First-principles data

Calculations on CaFe2As2 (calcium iron arsenide) (space group P-3m1) with r2SCAN (remark: not the ground state; without LO-TO splitting) yield a highest zone-center phonon of 273 cm⁻¹.

With PET-OMat-S (machine-learned potential), we obtain for In2S (diindium sulfide) (space group Cmcm) (ε_biax = -1.5% in the (001) plane) (remark: without LO-TO splitting) a highest zone-center phonon of 147 cm⁻¹.

Calculations on Ca3SiO5 (space group P-43m) with BEEF-vdW (remark: without LO-TO splitting) yield a highest zone-center phonon of 890 cm⁻¹.

Calculations on Ti3Pb (space group Cmcm) with r2SCAN (remark: without LO-TO splitting) yield a highest zone-center phonon of 272 cm⁻¹.

Calculations on CsCl-type cobalt monosilicide (-0.5% strain applied along the [001] axis) with r2SCAN (remark: without LO-TO splitting) yield a highest zone-center phonon of 293 cm⁻¹. Experimentally, unstrained CoSi (B20 cubic, P213) has a highest zone-centre phonon of 423.4 cm⁻¹ (single crystal, 40 K, inelastic neutron scattering).

With PET-MAD-S 1.6 (machine-learned potential), we obtain for GaAl3N2Sb2 (space group P-4m2) (remark: without LO-TO splitting) a highest zone-center phonon of 697 cm⁻¹.

With PET-MAD-S 1.6 (machine-learned potential), we obtain for TiIrZnAl (space group F-43m) (remark: without LO-TO splitting) a highest zone-center phonon of 297 cm⁻¹.

With HSE06, we obtain for Pt4ZnCuAl2 (space group Cmmm) (remark: without LO-TO splitting) a highest zone-center phonon of 315 cm⁻¹.

Calculations on CaHgBr2 (space group R-3m) with HSE06 (remark: without LO-TO splitting) yield a highest zone-center phonon of 234 cm⁻¹.

With PBEsol, we obtain for ScZrCo4 (space group F-43m) (remark: without LO-TO splitting) a highest zone-center phonon of 324 cm⁻¹.

Calculations on Pd2AgZn (space group P4/mmm) with PBEsol (remark: without LO-TO splitting) yield a highest zone-center phonon of 222 cm⁻¹.

With r2SCAN+D4, we obtain for AgSbO2 (space group C2/c) (remark: without LO-TO splitting) a highest zone-center phonon of 633 cm⁻¹.

With HSE06, we obtain for Ga3N2P (space group I-4m2) (remark: without LO-TO splitting) a highest zone-center phonon of 611 cm⁻¹.

With HSE06, we obtain for ScPdAuSn (space group F-43m) (remark: without LO-TO splitting) a highest zone-center phonon of 196 cm⁻¹.

With r2SCAN, we obtain for CaHOI (space group P63mc) (at 1.5 GPa) (remark: without LO-TO splitting) a highest zone-center phonon of 3698 cm⁻¹.

Calculations on Ag3PO4 (silver(I) phosphate) (space group P-3m1) (+0.5% strain applied along the [11-20] axis) with HSE06 (remark: without LO-TO splitting) yield a highest zone-center phonon of 1027 cm⁻¹.

With HSE06, we obtain for Ge3Pb3C2 (space group Pmm2) (remark: without LO-TO splitting) a highest zone-center phonon of 689 cm⁻¹.

With PBEsol, we obtain for NaScO2 (space group P6_3/mmc) (remark: without LO-TO splitting) a highest zone-center phonon of 614 cm⁻¹.

Calculations on Hf3C (space group Immm) with PBEsol (remark: without LO-TO splitting) yield a highest zone-center phonon of 606 cm⁻¹.

Calculations on delafossite CuInO2 (space group R-3m) (+2.4% shear strain between [11-20] and [1-100]) with HSE06 (remark: without LO-TO splitting) yield a highest zone-center phonon of 676 cm⁻¹. In the lab, unstrained CuInO2 (3-layer polytype, R-3m) shows a highest zone-centre phonon of 678 cm⁻¹ (powder, Raman).

Calculations on WPd2 (space group I4/mmm) with PET-OMAD-S (machine-learned potential) (remark: without LO-TO splitting) yield a highest zone-center phonon of 225 cm⁻¹.

With rev-vdW-DF2, we obtain for La2PtTe (space group R-3m) (remark: without LO-TO splitting) a highest zone-center phonon of 141 cm⁻¹.

With PBEsol, we obtain for Ga3BP3As (space group Amm2) (at the lattice parameters of Ga3BP3Sb) (remark: without LO-TO splitting) a highest zone-center phonon of 577 cm⁻¹.

Calculations on Mg3Zn4Te7 (space group R3m) with PBEsol (remark: without LO-TO splitting) yield a highest zone-center phonon of 292 cm⁻¹.

With PBEsol, we obtain for ScRhCuMg (space group F-43m) (remark: without LO-TO splitting) a highest zone-center phonon of 292 cm⁻¹.

Calculations on Hg5SSeTe3 (space group R3m) (+1% uniaxial strain along [0001]) with Stillinger-Weber (force field) (remark: without LO-TO splitting) yield a highest zone-center phonon of 319 cm⁻¹.

With PET-MAD-S 1.6 (machine-learned potential), we obtain for SrLaPd2 (space group P4/mmm) (remark: without LO-TO splitting) a highest zone-center phonon of 145 cm⁻¹.

Calculations on AlAsSiSe (space group P3m1) (+2% uniaxial strain along [11-20], other dimensions held) with optB88-vdW (remark: without LO-TO splitting) yield a highest zone-center phonon of 484 cm⁻¹.

With r2SCAN, we obtain for Zr3Co4Ge4 (space group Immm) (ε_biax = -2.4% in the (001) plane) (remark: without LO-TO splitting) a highest zone-center phonon of 325 cm⁻¹.

Calculations on K6O2S (space group P-31m) with PBEsol0 (remark: without LO-TO splitting) yield a highest zone-center phonon of 309 cm⁻¹.

Calculations on AlVO4 (aluminum orthovanadate) (space group P2/c) with r2SCAN (remark: without LO-TO splitting) yield a highest zone-center phonon of 857 cm⁻¹.

With HSE12, we obtain for ZrRhPdAg (space group Pmmm) (remark: without LO-TO splitting) a highest zone-center phonon of 219 cm⁻¹.